We ran PBEsol on monoclinic Cd$_2$Si$_2$P$_3$As in C2 (remark: doubtful) and found that its static relative permittivity is 14.0. We ran PBEsol on half-Heusler NiZrGe in F$\bar{4}$3m (remark: doubtful) and found that its static relative permittivity is 25.2. We ran PBEsol on rhombohedral SnZnSc$_2$O$_6$ in R3 and found that its static relative permittivity is 18.0. When monoclinic CaK$_2$IBr$_3$ in Cm (+2% strain applied along the [010] axis) is calculated with r²SCAN, the static relative permittivity is 7.2. We ran PBEsol on triclinic CsB$_3$S$_5$ in P1 and found that its static relative permittivity is 6.1. We ran PBEsol on orthorhombic MgSiN2 in Pna21 (+1.6% biaxial strain in the (001) plane) and found that its static relative permittivity is 9.2. In the lab, unstrained MgSiN2 (Pna21) shows a static permittivity of 9.5 (powder). When rhombohedral CsClF$_6$ in R$\bar{3}$ (-1.6% (0001) biaxial strain) is calculated with PBEsol, the static relative permittivity is 8.8. When rhombohedral ZnBeMg$_2$S$_4$ in R3m is calculated with PBEsol, the static relative permittivity is 8.0. When rhombohedral Zn$_2$CdBeSe$_4$ in R3m is calculated with r²SCAN, the static relative permittivity is 9.5. When orthorhombic HfSi$_2$GeO$_8$ in Cmmm is calculated with PBEsol, the static relative permittivity is 17.9. We ran LDA on trigonal yttrium(III) selenide in P$\bar{3}$m1 and found that its static relative permittivity is 21.8. We ran PBEsol on orthorhombic GaKRbF$_5$ in Pmmm and found that its static relative permittivity is 7.0. We ran r²SCAN on rhombohedral Pt$_2$Ti$_2$GeSi in R3m (-3% biaxial strain parallel to (0001), zero out-of-plane strain) and found that its static relative permittivity is 20.7. When A-type Y2O3 in P-3m1 is calculated with PBEsol, the static relative permittivity is 19.5. Experimentally, Y2O3 (Ia-3) has a static permittivity of 15 (gate dielectric). We ran r²SCAN on RbLi2BiBr5Cl in P1 and found that its static relative permittivity is 9.5. When monoclinic GaB$_3$P$_4$ in Cm is calculated with PBEsol (remark: doubtful), the static relative permittivity is 10.5.